Computed values

B2 YMg
functional: DFT-PBE
average DOS within approximately ±0.2 eV of the Fermi level: 1.257 states/eV per atom
mean Fermi velocity ⟨vF⟩: 2.959 10⁵ m/s

CuInSn [I4mm, no. 107]
functional: r2SCAN+D3(BJ)
average DOS within approximately ±0.2 eV of the Fermi level: 0.389 states/eV per atom
mean Fermi velocity ⟨vF⟩: 11.50 10⁵ m/s

WNbCSi [R3m, no. 160], +3.6% biaxial strain parallel to (0001)
functional: DFT-PBE
average DOS within approximately ±0.2 eV of the Fermi level: 0.701 states/eV per atom
mean Fermi velocity ⟨vF⟩: 3.814 10⁵ m/s
elastic strain energy: 21.34 meV per atom
mean in-plane stress (negative in compression): 7.327 GPa

Ag3SbAs2Cl2 [Fmm2], at 3 GPa
functional: SCAN
remark: doubtful
average DOS within approximately ±0.2 eV of the Fermi level: 0.238 states/eV per atom

Mg2HgZnSe4 [P4mm]
functional: DFT-PBEsol
average DOS within approximately ±0.2 eV of the Fermi level: 0.114 states/eV per atom

δ-NbN
functional: DFT-PBEsol
average DOS within approximately ±0.2 eV of the Fermi level: 0.439 states/eV per atom
mean Fermi velocity ⟨vF⟩: 8.746 10⁵ m/s
VRH shear modulus G: 147.8 GPa
VRH Young's modulus: 387.1 GPa
elastic modulus C11: 746.8 GPa
elastic modulus C12: 133.5 GPa
observed: shear modulus = 165 GPa (Voigt average of elastic constants measured by neutron scattering), Young's modulus = 400 GPa (sound velocity), C11 = 608 GPa (295 K, neutron scattering), C12 = 134 GPa (295 K, neutron scattering)

TiN [P63/mmc]
functional: DFT (LDA)
average DOS within approximately ±0.2 eV of the Fermi level: 0.345 states/eV per atom

Mg3AsBi [Cmme, no. 67]
functional: r2SCAN+D3(BJ)
average DOS within approximately ±0.2 eV of the Fermi level: 0.235 states/eV per atom

Al2Cd [I4/mmm]
functional: rev-vdW-DF2
remark: doubtful
average DOS within approximately ±0.2 eV of the Fermi level: 0.369 states/eV per atom

ZrNb3N4 [R-3m], at 2 GPa
functional: SCAN
remark: doubtful
average DOS within approximately ±0.2 eV of the Fermi level: 0.440 states/eV per atom

PdTeSe [C2/m], +1.5% uniaxial strain along [010], other dimensions held
functional: DFT-PBE
average DOS within approximately ±0.2 eV of the Fermi level: 0.458 states/eV per atom
elastic strain energy: 1.705 meV per atom
σ (uniaxial, tension positive): 1.626 GPa

ordered In0.5Ga0.5Te [P4/mmm, no. 123]
functional: DFT (LDA)
average DOS within approximately ±0.2 eV of the Fermi level: 0.427 states/eV per atom
mean Fermi velocity ⟨vF⟩: 8.156 10⁵ m/s

A15 Nb3Al
functional: DFT-PBE
average DOS within approximately ±0.2 eV of the Fermi level: 1.590 states/eV per atom

NbMoS4 [P-6m2, no. 187], +4.5% biaxial strain parallel to (0001)
functional: PBE+D3(BJ)
average DOS within approximately ±0.2 eV of the Fermi level: 0.499 states/eV per atom
elastic strain energy: 55.08 meV per atom
mean in-plane stress (negative in compression): 9.950 GPa

MoAl2 [P4/mmm, no. 123], +1.5% biaxial strain parallel to (001)
functional: DFT (LDA)
average DOS within approximately ±0.2 eV of the Fermi level: 0.509 states/eV per atom
mean Fermi velocity ⟨vF⟩: 3.991 10⁵ m/s

In2CO [P4/mmm]
functional: PBE+D4
remark: doubtful
average DOS within approximately ±0.2 eV of the Fermi level: 0.159 states/eV per atom

RbGaCuN2 [P-4m2, no. 115], keeping the RbScCuN2 lattice
functional: DFT-PBE
average DOS within approximately ±0.2 eV of the Fermi level: 0.542 states/eV per atom

CdMnTe2 [P-3m1, no. 164]
functional: DFT-PBEsol
remark: not the ground state
average DOS within approximately ±0.2 eV of the Fermi level: 0.458 states/eV per atom
mean Fermi velocity ⟨vF⟩: 3.805 10⁵ m/s
spin polarization ratio near the Fermi energy: -7.34 %
highest spin moment of any atom: 3.978 μ_B

PbCdH4 [P4/mmm], at 4 GPa
functional: DFT-r2SCAN
average DOS within approximately ±0.2 eV of the Fermi level: 0.073 states/eV per atom

CdPbBi2 [P-4m2], at 2 GPa
functional: AM05
average DOS within approximately ±0.2 eV of the Fermi level: 0.247 states/eV per atom
mean Fermi velocity ⟨vF⟩: 5.259 10⁵ m/s

Cu2CoMnO4 [I-4m2, no. 119], (001)-plane biaxial strain: +1%, cell clamped out of plane
functional: DFT-PBEsol
remark: doubtful
average DOS within approximately ±0.2 eV of the Fermi level: 0.463 states/eV per atom
spin polarization ratio near the Fermi energy: 26.84 %
elastic strain energy: 2.522 meV per atom

CoAgCu2 [Cmmm, no. 65]
functional: DFT-PBE
average DOS within approximately ±0.2 eV of the Fermi level: 0.851 states/eV per atom
mean Fermi velocity ⟨vF⟩: 2.982 10⁵ m/s
spin polarization ratio near the Fermi energy: -66.81 %
highest spin moment of any atom: 1.574 μ_B
ħω_p (directional average): 5.843 eV
(ρλ)_avg over directions: 8.737 10⁻¹⁶ Ω m²

PbGe [F-43m, no. 216]
functional: PBEsol+SOC
average DOS within approximately ±0.2 eV of the Fermi level: 0.175 states/eV per atom
mean Fermi velocity ⟨vF⟩: 8.041 10⁵ m/s

AuCd [Pm-3m, no. 221], keeping the AuZn lattice
functional: DFT-PBE
average DOS within approximately ±0.2 eV of the Fermi level: 0.222 states/eV per atom
mean Fermi velocity ⟨vF⟩: 15.64 10⁵ m/s
elastic modulus C11: 245.0 GPa
elastic modulus C12: 245.7 GPa
elastic modulus C44: 106.0 GPa
observed: unstrained AuCd (bcc, Pm-3m): C12 = 82.9 GPa (single crystal, ordered), C44 = 43.9 GPa (single crystal, ordered); unstrained AuCd (bcc, ordered, Pm-3m): C11 = 90.3 GPa (single crystal)